Computed values

formula, symmetry, system, lab value, functional, remark, result
ordered Si₀.₅Ge₀.₅, No. 194, -, -, GFN1-xTB (tight binding), -, density of states within about 0.2 eV of the Fermi energy 0.494 states/eV per atom; average Fermi velocity 6.309 10⁵ m/s; relative energy vs. the Pmma polymorph 384.7 meV atom⁻¹
Al1 Cu2 In1 O4, No. 10, -, -, PBEsol+U, doubtful, harmonic mean of the directional hole effective masses 1.335 m0
Mo1 N2 Nb1, No. 164, applied [11̄00]–[0001] shear of +1.5%, -, PBEsol, -, calculated energy band gap 0.00 eV
Al1 As2 B5 P4, No. 8, -, -, PBEsol, -, electron band mass 0.31 m0
Mg2 O6 Sn1 Zr1, No. 123, -, -, WC, without LO-TO splitting, maximum zone-center phonon frequency (no LO-TO splitting) 862 cm^-1
C5 Si5 Sn1 Zr1, No. 143, -, -, PET-OMat-S (machine-learned potential), -, ΔE_f 0.31 eV atom⁻¹
NaAuH2O2, Pm, at 8 GPa, -, SCAN, -, density of states within about 0.2 eV of the Fermi energy 0.095 states/eV per atom
Co1 Ni2 Pt1 Si4, No. 6, +2% equibiaxial strain in (010), -, PBE, -, maximum distance from Co to its first-shell neighbors 2.844 Å; out-of-plane strain ε_⊥ for the (010) orientation -2.852 %
Ta4AlC3, P63/mmc, -, -, PBE, -, ΔE_f -0.63 eV atom⁻¹
Mo1 Re1 Se4, No. 187, at 1.5 GPa, -, r²SCAN+rVV10, -, density of states within about 0.2 eV of the Fermi energy 0.588 states/eV per atom
Ag3 As1 O3, No. 161, -, -, PBEsol, -, a 8.004 Å; cell parameter along the c axis 10.41 Å; mass density 7.701 g/cm³; average nearest-neighbour interatomic distance 1.977 Å
cuprite (cuprous oxide), -, -, "highest zone-centre phonon = 605 cm⁻¹ (cuprite, single crystal, infrared reflectance with Kramers-Kronig transformation)", rigid-ion Morse (force field), without LO-TO splitting, maximum zone-center phonon frequency (no LO-TO splitting) 706 cm^-1
Ti2VMn2Zn3, Amm2, +2% biaxial strain in the (001) plane, -, PBEsol, doubtful, magnetic moment 0.43 μB per atom
Sr1 Te6 Zr1, -, free-standing 2D crystal, -, r2SCAN, -, density of states within about 0.2 eV of the Fermi energy 0.349 states/eV per atom
Ba1 Hf1 O9 Si3, No. 188, +0.8% equibiaxial strain in (0001), unstrained Ba1 Hf1 O9 Si3 (P-6c2): volume = 14.20 Å³/atom (diffraction), r2SCAN, -, cell volume per atom 14.3 Å^3/atom
Hf2 Nb1 O9 Sr3, No. 123, -, -, SevenNet-l3i5 (machine-learned potential), -, ΔE_f -3.15 eV atom⁻¹
cubic strontium zirconate, No. 221, -, SrZrO3 (Pnma): Poisson's ratio = 0.25, LDA, -, "ν_VRH 0.261; polycrystalline longitudinal sound velocity 7.486 km/s; speed of sound (shear waves, polycrystal) 4.260 km/s; Debye temperature from elastic constants 590.3 K"
Ge7Si5, P3m1, -1.5% biaxial strain in the (10-10) plane, -, PBEsol, -, cell volume per atom 21.2 Å^3/atom
ordered W₀.₈Mo₀.₂, No. 12, -, -, PBEsol, -, min. Mo–1NN distance 2.724 Å; maximum distance from Mo to its first-shell neighbors 2.737 Å
CuH4CoO4, P-1, -, -, HSE06, -, largest on-site spin moment 2.634 Bohr magnetons
aluminum nitride, -, -, volume = 10.43 Å³/atom (diffraction), PBEsol, -, cell volume per atom 10.5 Å^3/atom
ordered Ga₀.₇₅Al₀.₂₅N, No. 215, "+1% [111] uniaxial strain, lateral dimensions fixed", "Ga0.75Al0.25N (alloy, amorphous): optical gap = 4.1 eV (film, from transmission cutoff near 300 nm, UV-visible transmission)", HSE06@PBE, -, calculated energy band gap 3.29 eV
GeBi3SbTe7, P3m1, at 1 GPa, -, PBE, doubtful: the gap is so narrow that the bands may be inverted, electron band mass 0.11 m0
C10 Ge1 Si8 Sn1, No. 6, applied [001]–[010] shear of +1.8%, -, HSE06@PBE, -, calculated E_g^dir 2.014 eV